Measurements on Pb2O(SO4) (C2/m) find a formation enthalpy of -1182 kJ/mol (298 K). DFT (r2SCAN) predicts that lanarkite (Pb2O(SO4)) has an E_f of -1.5 eV/atom.
DFT (r2SCAN) gives ScTaC2 [No. 166] a shear modulus of 189 GPa and a tensile modulus of 450 GPa.
DFT (r2SCAN) gives Cs2Ag2SnS4 [No. 132] a volume per atom of 30 A^3/atom.
a hybrid's calculation of manganese's light (HSE06 ΔSCF on r2SCAN+U's structure, scaled to measurement) gives CdZnSiS4 [No. 82] (ion: Mn2+, site: Zn) a luminescence energy of divalent manganese of 1.90 eV.